NbAs2 (niobium diarsenide) (Pa-3, no. 205) was studied in PBEsol, where its density of states N(E) averaged over approximately EF ± 0.4 eV equals 1.236 states/eV per atom and its total-energy difference E − E_C2/m equals 776.1 meV/atom.

Pt5Ni3 (Cmmm, no. 65) (FM state) was studied in MS-B86bl (remark: doubtful: it includes the strain energy of another functional's geometry), where its ΔEf equals -0.10 eV per atom.

Within optB86b-vdW, LuCu6N8 (Fm-3m, no. 225) (in the LuCu6O8 lattice) is found to have a calculated band gap of 0.00 eV.

Measurements on SrSnO3 (orthorhombic, Pnma) at ambient pressure find an optical gap of 3.88 eV (powder, UV-Vis reflectance). SrSnO3 (strontium stannate) (Imma, no. 74) (under 2.5 GPa pressure) was studied in MS2, where its calculated band gap equals 2.47 eV.

Within OFR2, HfVSnS6 (Cm, no. 8) is found to have a maximum local spin moment of 1.071 μ_B.

Within SCAN, SrSbAsO6 (P312) (+4.5% shear strain between [1-100] and [0001]) is found to have a median optical transition energy of 10.52 eV.

Ti2Al2WRu3 (P4mm, no. 99) was studied in rMS-RPBEl, where its density of states N(E) averaged over approximately EF ± 0.2 eV equals 0.663 states/eV per atom.

CrPt5 (P4/mmm, no. 123) was studied in MACE-MPA-0 (machine-learned potential), where its elastic tensor component C44 equals 74.60 GPa, its Poisson's ratio from the Hill-averaged bulk and shear moduli equals 0.363, its longitudinal sound speed in the polycrystalline material equals 4.169 km s⁻¹, its transverse sound velocity vt of the polycrystalline aggregate equals 1.933 km s⁻¹ and its Debye temperature derived from elastic moduli equals 262.0 K.

YTi2S4I (P4/mmm) (-2% biaxial strain in the (001) plane) was studied in LDA, where its density of states N(E) averaged over approximately EF ± 0.2 eV equals 0.686 states/eV per atom.

Within PBEsol+SOC, MnAl3 (P42/mnm, no. 136) is found to have a magnetic moment per atom of 0.25 Bohr magnetons per atom.

BaYSe2F (P4/mmm) was studied in HSE06, where its elastic tensor component C33 equals 153.1 GPa, its elastic tensor component C44 equals 20.01 GPa, its Poisson's ratio from the Hill-averaged bulk and shear moduli equals 0.262, its longitudinal sound speed in the polycrystalline material equals 4.562 km s⁻¹, its transverse sound velocity vt of the polycrystalline aggregate equals 2.591 km s⁻¹ and its Debye temperature derived from elastic moduli equals 285.7 K.

In the lab, TiS2 (C2/m) shows a volume of 39.12 Å³/atom (diffraction). cubic titanium(IV) sulfide (Fd-3m, no. 227) was studied in GFN1-xTB (tight binding), where its volume per atom equals 18.8 Å³/atom.